We ran r²SCANh on orthorhombic perovskite AgNbO<sub>3</sub> in Pbcm and found that its cell length a is 5.563 angstrom, its unit-cell parameter b is 5.630 angstrom and its length of lattice vector c is 15.545 angstrom. When AgNbO3 (Pbcm) is measured, a = 5.547, b = 5.604, c = 15.642 Å (polycrystal, 295 K, on the paper's own axes).